DFT results

PET-MAD-S 1.6 (machine-learned potential) run on Hg2SSe [P3m1] (remark: without LO-TO splitting) finished: highest zone-center phonon frequency = 262 cm-1
PBE+U run on Ag5 Al5 Eu2 [Pmmm] finished: volume = 21 Å³/atom
PBEsol run on ordered Hf0.5Zr0.5S2 [P-1] (remark: doubtful: it includes the strain energy of another functional's geometry) finished: energy relative to the C2/m order with 33% unlike pairs = 0.194 meV/atom
PBEsol run on Co3 Fe2 Ni3 [P4mm], +1.5% biaxial strain parallel to (110) finished: lattice constant a = 3.495 Å, lattice constant c = 7.059 Å, density = 8.951 g/cm³, mean distance to the nearest neighbour = 2.441 Å, shortest distance from Ni to its first shell of neighbours = 2.441 Å, longest distance from Ni to its first shell of neighbours = 2.505 Å
PBEsol run on As1 Ba1 I1 Sr1 [R3m] finished: mean electron effective mass = 0.42 m_e
PBEsol run on ordered Sc0.5In0.5N [R-3m], -3.6% biaxial strain parallel to (0001) finished: volume = 11 Å³/atom
PBEsol run on Mn1 Te1 [P6_3/mmc], +2.4% biaxial strain parallel to (0001) finished: net magnetic moment = 0.0 μB/atom
PBE run on CuAu-ordered GaAlN2 [P-4m2] finished: volume = 11 Å³/atom
PBE run on F4 In1 Na1 [R-3m] finished: mean electron effective mass = 0.56 m_e
WC run on NaCl-type ScP finished: density of states within about 0.2 eV of the Fermi level = 0.130 states/eV per atom
LAK run on Cl1 N1 Zn2, 2D slab (remark: doubtful) finished: ionization energy = 4.2 eV
PBEsol run on Nb1 O4 Y1 [P2/c], +2% biaxial strain parallel to (010) finished: volume = 12 Å³/atom; vs observed: unstrained Nb1 O4 Y1 (C2/c): volume = 12.22 Å³/atom (diffraction)
WC run on Ba1 H6 Li1 Ti1 [F-43m] (remark: doubtful: it includes the strain energy of another functional's geometry) finished: formation energy = -0.2 eV/atom
PBE+D3(BJ) run on In2PCl [R3m] finished: volume = 31 Å³/atom
PET-OMat-S (machine-learned potential) run on Ba1 Mn1 Sn2 [I4/mmm] finished: shear modulus (Hill average) = 14.45 GPa, Young's modulus (Hill average) = 37.59 GPa, Poisson's ratio (Hill average) = 0.301, longitudinal speed of sound in a polycrystal = 3.004 km/s, transverse speed of sound in a polycrystal = 1.604 km/s, elastic Debye temperature = 168.4 K
PBEsol run on C1 N1 V1 W1 [R3m], ε_[0001] = +2%, uniaxial finished: volume = 10 Å³/atom
r2SCAN+D3(BJ)-ATM run on Lu1 O8 Si2 Ta1 [I-4m2] finished: calculated smallest direct gap = 4.130 eV
MS2 run on Se2 Te1 Zn3 [P-3m1] finished: density of states within about 0.2 eV of the Fermi level = 0.235 states/eV per atom
PBEsol run on Sc2GaAlO6 [Cm], +1.5% uniaxial strain along [100] finished: volume = 11 Å³/atom
PBEsol run on Hf1 N3 Zr2 [P-3m1], ε_[11-20] = +1.2%, uniaxial finished: density of states within about 0.4 eV of the Fermi level = 0.320 states/eV per atom, energy relative to the unstrained cell = 1.746 meV/atom, uniaxial stress, positive in tension = 4.269 GPa
AM05 run on L12 ZnPt3 finished: volume = 14 Å³/atom; vs observed: volume = 14.75 Å³/atom (diffraction)
PBE run on Ga8 Sc1 Ta1 Ti4 [C2/m], uniaxial strain ∥ [001]: -3%, transverse dimensions constant finished: density of states within about 0.4 eV of the Fermi level = 0.657 states/eV per atom, energy relative to the unstrained cell = 10.10 meV/atom, uniaxial stress, positive in tension = -6.323 GPa
PBEsol run on HfNbO4 [R-3m] finished: density of states within about 0.2 eV of the Fermi level = 0.998 states/eV per atom
MACE-MPA-0 (machine-learned potential) run on Cs1 Nd1 Te2 [R-3m] finished: formation energy = -1.4 eV/atom